DFT results

formula; symmetry; functional; mean atomic volume [Å^3/atom]; measured
Cu3PSe2S2; Pmn21; DFT (r2SCAN); 19; -
ZrSb; P63/mmc; r2SCAN+rVV10; 25; -
AgCuZrTe3; C2/m; DFT (r2SCAN); 27; -
Ni2CuIn; Fm-3m, no. 225; DFT (r2SCAN); 13; -
RhSn; P213; DFT (r2SCAN); 17; volume 16.90 Å³/atom (diffraction)
MgAg2Zn; Fm-3m, no. 225; r2SCAN+rVV10; 16; volume 16.78 Å³/atom (diffraction)
ScCr(BO3)2; R-3, no. 148; r2SCAN+U; 9; -
Hf5Al3N; P63/mcm, no. 193; DFT (r2SCAN); 18; -
Ag2CdSiTe2Se2; C2, no. 5; r2SCAN+rVV10; 28; -
Cd2P2O7 (cadmium diphosphate); P-1, no. 2; DFT (r2SCAN); 12; volume 12.12 Å³/atom (292 K, diffraction)
Th4Pd15Tl; P4/mmm, no. 123; DFT (r2SCAN); 18; -
Mg2GeSiN4; Pc, no. 7; hybrid DFT (HSE06); 11; -
NaErGeO4; Pnma; DFT (r2SCAN); 14; -
K2HgSnTe4; I-42m, no. 121; r2SCAN+rVV10; 34; -
LuGa(BO3)2; R-3, no. 148; DFT (r2SCAN); 10; -
CsCl-type cadmium monoxide; -; hybrid DFT (HSE06); 12; CdO (Fm-3m): volume 12.94 Å³/atom (diffraction)